In the lab, ZrH (P42/mmc) shows a volume of 13.01 Å³/atom (diffraction). PBE gives gamma-ZrH an atomic volume of 13.1 Å³ per atom. Experimentally, GaAs (F-43m) at ambient pressure has a volume of 22.59 Å³/atom (diffraction). bond-order (force field) predicts that zinc-blende GaAs (F-43m) (at 2 GPa) has an atomic volume of 22.1 Å³ per atom. PBEsol gives KZnSb (P-6m2) (+3% biaxial strain in the (0001) plane) (remark: without LO-TO splitting) a highest phonon wavenumber at q = 0 (without LO–TO splitting) of 182 cm-1. r2SCAN predicts that NbRuAl2 (I-4m2) has a formation enthalpy of -0.41 eV per atom. PBEsol predicts that TiSiC2 (R3m) has a formation enthalpy of -0.09 eV per atom. PET-OMAD-S+D3(BJ) (machine-learned potential) gives 3C-GaP (biaxially strained by +0.5% in the (001) plane) a strain energy Es of 0.331 meV/atom and a mean biaxial stress (tension positive) of 0.570 GPa. r²SCAN+D3(BJ)-ATM predicts that Hf2CO (R3m) has a density of states within about 0.2 eV of the Fermi energy of 0.306 states/eV per atom. LDA predicts that BAlN2 (P3m1) has a hole effective mass mh* harmonically averaged over directions of 0.848 m₀.